barium germanate (Amm2) / TASK / directionally averaged hole effective mass (harmonic mean) 1.408 m₀
Si3Ge2 (R-3m) / rVV10 / DOS within ~0.2 eV of EF 0.428 states/eV per atom
Hf3TiN4 (Cmmm), (100)-plane biaxial strain: -2% / MACE-MPA-0 (machine-learned potential) / strain-induced change in total energy 14.13 meV atom⁻¹ / average of the two in-plane principal stresses (tension taken as positive) -10.39 GPa
GaNbTe2 (P-3m1) / PET-OMAD-S (machine-learned potential) / stiffness matrix element C44 21.83 GPa / ν_VRH 0.334 / polycrystalline longitudinal elastic wave velocity vl 2.964 km/s / polycrystalline shear wave velocity 1.479 km/s / Debye temperature from elastic constants 170.7 K
Pb2SSe (P4/mmm) / HSE06@PBE / theoretical min. direct gap 0.606 eV; vs experiment: PbS0.5Se0.5 (alloy, Fm-3m): band gap = 0.33 eV (300 K)
ZnTa2O6 (C2/m), at 20 GPa / CHGNet 0.3.0+D3(BJ) (machine-learned potential) / cell volume per atom 10.5 Å³/atom; vs experiment: ZnTa2O6 (Pbcn) at ambient pressure: volume = 11.32 Å³/atom (diffraction)
ScZrRu3Ni3 (P-4m2), +0.8% uniaxial strain along [110] / PET-OMat-S (machine-learned potential) / cell volume per atom 14.2 Å³/atom
Ba2AgInO4 (P4/mmm) / DFT-PBE / cell volume per atom 19.2 Å³/atom
lanthanum yttrium oxide (P3m1), P = 7.5 GPa / DFT-PBEsol / a-axis lattice constant 3.742 Å / c lattice constant 5.722 Å / ρ_calc 6.601 g/cm^3 / mean NN distance 2.279 Å / shortest Y–neighbor distance in the first coordination shell 2.174 Å / largest Y–ligand distance in the first coordination shell 2.207 Å
Zr2RuPtNi2Si4 (C222) / DFT-PBE / theoretical bandgap 0.00 eV
MoSiAs (P4/nmm) / MACE-MPA-0 (machine-learned potential) / shear modulus (VRH average) 82.38 GPa / polycrystalline Young's modulus (Hill) 215.5 GPa / stiffness matrix element C11 247.2 GPa / stiffness matrix element C12 170.4 GPa / stiffness matrix element C13 131.8 GPa / stiffness matrix element C33 325.9 GPa
Mg2CdZnO4 (P3m1) / DFT-PBE / lowest q = 0 optical phonon frequency ν_opt (minus sign if imaginary) 53.25 cm⁻¹
Ti5C2N3 (C2/m), (001)-plane biaxial strain: +0.5% / GFN1-xTB (tight binding) / strain-induced change in total energy 0.731 meV atom⁻¹ / average of the two in-plane principal stresses (tension taken as positive) 2.191 GPa
NaAu4Bi2 (R-3m) / DFT-PBEsol / theoretical bandgap 0.00 eV
ReTaAs3 (Cm), (100)-plane biaxial strain: +1% / DFT-PBEsol / a-axis lattice constant 13.36 Å / b-axis lattice constant 3.311 Å / c lattice constant 9.695 Å / ρ_calc 11.19 g/cm^3 / mean NN distance 2.532 Å / shortest Ta–neighbor distance in the first coordination shell 2.539 Å
PbSn2C3 (P3m1) / PET-OMat-S (machine-learned potential) (remark: without LO-TO splitting) / top zone-centre optical mode 610 cm⁻¹
Ni6Ge2P (P-62m), P = 6 GPa / DFT (LDA) / theoretical bandgap 0.00 eV
ZrMoN2 (P-3m1) / DFT-PBEsol / DOS within ~0.2 eV of EF 0.306 states/eV per atom / Fermi velocity averaged over the Fermi surface 3.606 10⁵ m/s
Hf3Zr3Al2N2 (Amm2), (100)-plane biaxial strain: +1.2% / DFT-PBEsol / largest N–ligand distance in the first coordination shell 2.277 Å / lattice strain perpendicular to the (100) planes -0.820 %
MgW2 (Fd-3m) / PW91 / bulk modulus B0 171 GPa
rutile TiO2 (P42/mnm) / MACE-MPA-0 (machine-learned potential) / lowest q = 0 optical phonon frequency ν_opt (minus sign if imaginary) -111.2 cm⁻¹
CuGaAsCl, 2D sheet, lattice parameters set to CuScAsCl values / LDA (VWN) / theoretical bandgap 0.00 eV
SiGe5N8 (I-4), (001)-plane biaxial strain: -0.75% / LAK / CBM effective mass 0.27 m₀
zinc-blende gallium phosphide / PET-OMAD-S+D3(BJ) (machine-learned potential) / calculated Vickers hardness (empirical relation) 6.884 GPa / polycrystalline longitudinal elastic wave velocity vl 5.822 km/s / polycrystalline shear wave velocity 3.265 km/s / Debye temperature from elastic constants 401.6 K; vs experiment: Knoop hardness = 964 kgf/mm² (zincblende), longitudinal speed of sound = 6.32 km/s (298 K), transverse speed of sound = 3.75 km/s, Debye temperature = 446 K (sphalerite)
GaAlNP (P3m1) / DFT (LDA) (remark: doubtful: it includes the strain energy of another functional's geometry) / formation energy -0.57 eV atom⁻¹
cubic perovskite cesium cadmium fluoride, -2.4% biaxial (001) strain at constant perpendicular cell length / DFT-PBE (remark: doubtful) / directionally averaged hole effective mass (harmonic mean) 0.996 m₀
Cu6AlGa (Pmm2), lattice parameters set to Cu6AlSn values / DFT-PBEsol / mean NN distance 2.610 Å / mean bond length between the Ga site and its 12 nearest neighbours 2.638 Å
TaNbCo4 (P-6m2) / PET-OMat-S (machine-learned potential) / bulk modulus B0 208 GPa
Al3PN2 (Cmc21) / MACE-MPA-0 (machine-learned potential) / shear modulus (VRH average) 63.53 GPa / polycrystalline Young's modulus (Hill) 165.8 GPa / ν_VRH 0.305 / calculated Vickers hardness (empirical relation) 9.593 GPa / polycrystalline longitudinal elastic wave velocity vl 8.839 km/s / polycrystalline shear wave velocity 4.679 km/s
CoNi3Si4 (R3) / DFT-PBE / DOS within ~0.2 eV of EF 0.304 states/eV per atom
NiPtAgAl (F-43m) / DFT-r2SCAN / DOS within ~0.2 eV of EF 0.496 states/eV per atom / Fermi velocity averaged over the Fermi surface 6.032 10⁵ m/s
TiSiC2 (P63mc), +3% biaxial (0001) strain at constant perpendicular cell length / DFT-PBEsol / mean NN distance 1.959 Å / shortest C–neighbor distance in the first coordination shell 1.920 Å / largest C–ligand distance in the first coordination shell 2.079 Å